Simulation summary

* ordered KMgSb0.5P0.5 (Imma): GGA-PBEsol (remark: doubtful) hole eff. mass (directional harmonic avg.) 0.624 m₀
* Sn2SiO4 (Fd-3m): GGA-PBEsol calculated density 5.693 g/cm3, average distance from each atom to its closest neighbor 1.900 Å, length of lattice vector a 9.161 Å, ⟨d⟩ from the Sn site to its 6 NNs 2.488 Å
* cuprous oxide (Cu2O) (Pn-3m), (001) plane strained biaxially by -1.5%: PET-OMAD-S+D3(BJ) (machine-learned potential) atomic volume 12.2 Å^3/atom; vs measured: unstrained Cu2O (Pn-3m): volume 12.97 Å³/atom (diffraction)
* lithium oxide (Li2O) (Fm-3m), +2.25% shear deformation between [001] and [110]: HSE06 hybrid DFT computed VBM–CBM gap 6.62 eV; vs measured: unstrained Li2O (Fm-3m): band gap 8.0 eV
* galena (lead sulfide), (001) plane strained biaxially by +1.5%: GW (G0W0@PBE) computed VBM–CBM gap 0.81 eV; vs measured: unstrained PbS (Fm-3m): band gap 0.41 eV (bulk)
* TiAgRu2 (I-4m2): PET-OMat-S (machine-learned potential) lowest optical phonon frequency at Γ (imaginary shown as negative) 69.43 1/cm
* zinc blende gallium arsenide (F-43m): GGA-PBE atomic volume 23.7 Å^3/atom; vs measured: volume 22.59 Å³/atom (diffraction)
* Ru2IrNi (P3m1): GGA-PBEsol ρ_0λ averaged over transport directions 5.971 10⁻¹⁶ Ω m², product of resistivity and electron mean free path in the ab plane 5.696 10⁻¹⁶ Ω m², out-of-plane (c-axis) ρλ product 6.611 10⁻¹⁶ Ω m², VRH Poisson's ratio 0.294, polycrystalline longitudinal sound velocity 6.006 km/s, aggregate shear-wave velocity V_S 3.245 km/s